Calculated properties

ordered Mg0.25Cd0.25Zn0.5O (010) (No. 38), 12.0 Å film by DFT (r2SCAN) => average nearest-neighbor distance 1.947 Å, slab thickness between the outermost nuclei 10.66 Å, minimum distance between any two atoms 1.887 Å
3R-MoSSe (R3m) by WC => theoretical direct band gap 1.653 eV
ZrSiC2 (No. 160) by DFT (LDA) (remark: doubtful) => one-third of the trace of the high-frequency dielectric tensor 14.76, zero-frequency electronic refractive index (directional average) 3.842
zinc-blende InP (110), 8.4 Å film by DFT-PBE => average nearest-neighbor distance 2.550 Å, slab thickness between the outermost nuclei 6.801 Å, minimum distance between any two atoms 2.540 Å
Sn2Cu3Ni3 (No. 187), Co_Cu center, 11.1% Co by DFT-PBEsol => D(E) averaged from about 0.4 eV below to about 0.4 eV above E_F 0.584 states/eV per atom, spin polarisation near the Fermi level -1.15 %
AgAu2Pt3 (010) (No. 38), 5.5 Å film by DFT-PBEsol => E_surf 1.57 J/m²
WTe2 (Pmn21), sheet, 2 layers by PBE+D3(BJ) => cleaving energy 0.59 J/m²
NiTiGe (100) (No. 62), 9.2 Å film by DFT (r2SCAN) (remark: doubtful: it includes the strain energy of another functional's geometry) => E_surf 2.54 J/m²
tungstenite (WS2) (No. 194), V_W⁰ center, 24-atom cell, W-rich by optB88-vdW (remark: doubtful: it includes the strain energy of another functional's geometry) => defect formation enthalpy ΔH_f 6.02 eV
ordered Hf0.5Zr0.5O2 (001) (No. 4), 15.8 Å film by HSE06@PBE => electron affinity 1.32 eV
VTiGe4 (No. 22) by DFT-PBEsol => D(E) averaged from about 0.4 eV below to about 0.4 eV above E_F 0.476 states/eV per atom
ordered Mg0.25Cd0.25Zn0.5S (No. 156), V_S⁰ center (next to 1 Cd and 3 Zn), 32-atom cell, from the pure elements by PET-OMat-S+D3(BJ) (machine-learned potential) => defect formation enthalpy ΔH_f 3.44 eV
GeSb2Te4 (No. 166), Ge_Sb⁰ center, 28-atom cell, from the pure elements by PET-OMat-S (machine-learned potential) => defect formation enthalpy ΔH_f 0.04 eV
CoFe3 (010) (No. 65), 6.0 Å film by DFT-PBE => D(E) averaged from about 0.2 eV below to about 0.2 eV above E_F 0.912 states/eV per atom, spin polarisation near the Fermi level -58.34 %, largest atomic spin magnetic moment 2.739 Bohr magnetons
CoPtOSe (No. 160) by CHGNet 0.3.0 (machine-learned potential) (remark: without LO-TO splitting) => top zone-centre optical mode 548 cm-1
Al2Au2Th (No. 67), Cd_Au center (5-fold site), 1 in 12 by r²SCAN+D3(BJ) => D(E) averaged from about 0.4 eV below to about 0.4 eV above E_F 0.353 states/eV per atom
ordered LuTa0.5Nb0.5O4 (No. 3) by MACE-MPA-0 (machine-learned potential) => E_form -3.38 eV per atom
AlBP2, Si_Al center in a sheet, 1 in 8 by DFT-PBEsol => ionization potential 3.87 eV
ScInN2 (P4/mmm), (110) surface, 9.1 Å film by DFT (LDA) (remark: doubtful: it includes the strain energy of another functional's geometry) => E_surf 1.21 J/m²
HfB2 (No. 164), V_Hf⁰ center, 54-atom cell, B-rich by PET-OMat-S (machine-learned potential) => defect formation enthalpy ΔH_f 1.84 eV
AgSrAs (No. 194) by DFT (r2SCAN) => unit-cell edge length a 4.537 Å, lattice parameter c 8.388 Å, mass per unit volume 6.006 g cm⁻³, average nearest-neighbor distance 2.865 Å, minimum distance between any two atoms 2.619 Å; vs measured: a = 4.528, c = 8.294 Å (powder XRD)
TiHf2CN2 (No. 156), Si_C center, 1 in 4 by DFT (LDA) => D(E) averaged from about 0.4 eV below to about 0.4 eV above E_F 0.299 states/eV per atom
GaScYN3 (No. 156), under -3% of biaxial strain in the (0001) plane by DFT-PBEsol => theoretical largest eigenvalue gap in the neighborhood of the Fermi level 0.666 eV, theoretical energy gap between occupied and unoccupied states 0.666 eV
InCuGa2O4 (P-6m2), Hg substituting for Ga, 1 in 8 by DFT-PBEsol => substitution energy 5.67 eV
Bi2O2Se (101) (No. 139), 7.4 Å film by DFT-PBEsol => electron affinity 3.07 eV
Pd2LaSb2 (No. 129), V_Sb⁰ center (5-fold site), 30-atom cell, from the pure elements by DFT (r2SCAN) (remark: doubtful: it includes the strain energy of another functional's geometry) => defect formation enthalpy ΔH_f 2.69 eV
Sn2W (0001) (No. 180), 5.0 Å film by CHGNet 0.3.0 (machine-learned potential) => E_surf -0.13 J/m²
wurtzite InN (11-20), 5.4 Å film by DFT-PBEsol (remark: doubtful: it includes the strain energy of another functional's geometry) => E_surf 1.46 J/m²
Fe, thin (111)-oriented layer, about 8 Å thick by DFT (LDA) => D(E) averaged from about 0.2 eV below to about 0.2 eV above E_F 0.890 states/eV per atom, spin polarisation near the Fermi level -30.36 %, largest atomic spin magnetic moment 3.002 Bohr magnetons
ordered In0.5Ga0.5As0.25Sb0.75 (No. 160), Pb_In center (site 2 of 2), 1 in 8 by r²SCAN+SOC => D(E) averaged from about 0.4 eV below to about 0.4 eV above E_F 0.105 states/eV per atom
LiBeAs (P4/nmm), (001) surface, 6.1 Å film by PBE0@PBE => ionization potential 3.94 eV
TaVSb2O10 (Cm) by PBE0 => theoretical E_gap 3.20 eV